Computed values

When KH2PO3S (Cm) is measured, a = 6.549, b = 6.317, c = 5.894 Å (293 K, X-ray diffraction, on the paper's own axes). At the GGA-PBEsol level, KH₂PO₃S in Cm (-0.5% (010) biaxial strain) shows a lattice constant a of 6.457 Å, a lattice constant b of 6.273 Å, a lattice constant c of 5.877 Å, a density of 2.249 g/cm³, a mean distance to the nearest neighbour of 1.501 Å and a shortest distance from P to its first shell of neighbours of 1.556 Å.
At the GGA-PBEsol level, Mg₃PAs in Pmm2 shows a lattice constant a of 4.231 Å, a lattice constant b of 4.334 Å, a lattice constant c of 6.199 Å, a density of 2.612 g/cm³, a mean distance to the nearest neighbour of 2.608 Å and a shortest distance from As to its first shell of neighbours of 2.642 Å.
At the GGA-PBEsol level, Ni₂InSb in Pmn2₁ shows a lattice constant a of 3.832 Å, a lattice constant b of 6.115 Å, a lattice constant c of 5.474 Å, a density of 9.164 g/cm³, a mean distance to the nearest neighbour of 2.561 Å and a shortest distance from Sb to its first shell of neighbours of 2.517 Å.
According to GGA-PBEsol, FeZn₃C₄ in Immm (P = 4 GPa) has a lattice constant a of 3.440 Å, a lattice constant b of 4.264 Å, a lattice constant c of 10.44 Å, a density of 6.506 g/cm³, a mean distance to the nearest neighbour of 1.753 Å and a shortest distance from Zn to its first shell of neighbours of 2.163 Å.